DFT results

LaYMg5Cd [No. 123] | DFT-HSE06 | formation energy -0.2 eV/atom
Na2SnCl4 [Cmmm] | DFT (LDA) | formation energy -1.6 eV/atom
Tl3CdBi [No. 11] | DFT-HSE06 | formation energy 0.0 eV/atom
CaYO4 [No. 8] | DFT-PBEsol | formation energy -2.5 eV/atom
karrooite (magnesium dititanate) | WC (remark: doubtful: it includes the strain energy of another functional's geometry) | formation energy -3.2 eV/atom [expt.: formation enthalpy -2509 kJ/mol, or -3.251 eV/atom (298 K, NIST-JANAF thermochemical tables)]
KCl2 [C2/m] | DFT-PBEsol | formation energy -1.4 eV/atom
PdPtAuZn [No. 139] | vdW-DF2 (remark: doubtful: it includes the strain energy of another functional's geometry) | formation energy -0.3 eV/atom
SnPtGe [No. 216] | r2SCAN+SOC | formation energy -0.3 eV/atom
Ti4FeRh [P4/mmm] | DFT-PBEsol | formation energy -0.4 eV/atom
Cd2HgZn2Se5 [R3m] | DFT-PBEsol | formation energy -0.5 eV/atom
ZrNbNO3 [No. 4] | DFT-HSE06 | formation energy -2.7 eV/atom
UTcC2 [No. 62] | SevenNet-0 (machine-learned potential) | formation energy -0.3 eV/atom
CaLaAgTe3 [No. 11] | SevenNet-l3i5+D3(BJ) (machine-learned potential) | formation energy -1.3 eV/atom
Ca2Pd [P-62m] | PET-OMat-S (machine-learned potential) | formation energy -0.5 eV/atom
Sr6Rh2Ag [No. 162] | r2SCAN+SOC (remark: doubtful: it includes the strain energy of another functional's geometry) | formation energy -0.2 eV/atom
Mg4ScSe5 [No. 139] | DFT-HSE06 (remark: doubtful: it includes the strain energy of another functional's geometry) | formation energy -1.4 eV/atom
Ca2CdSbBi [No. 36] | PET-OMat-S (machine-learned potential) | formation energy -0.7 eV/atom
MoPt2 [No. 71] | DFT-PBEsol | formation energy -0.4 eV/atom
Ta3Se12I [No. 128] | PET-OMat-S (machine-learned potential) | formation energy -0.5 eV/atom
WPd9Zn2 [No. 123] | DFT-PBEsol | formation energy -0.3 eV/atom
Ba3NbSn2O9 [No. 164] | DFT-r2SCAN | formation energy -2.7 eV/atom
Y4Al5Zn [No. 38] | DFT-PBEsol | formation energy -0.5 eV/atom
Nb2Rh2InSb [No. 122] | PET-OMAD-S (machine-learned potential) | formation energy -0.4 eV/atom
K2YO6I [Fm-3m] | r2SCAN+D3(BJ) | formation energy -2.0 eV/atom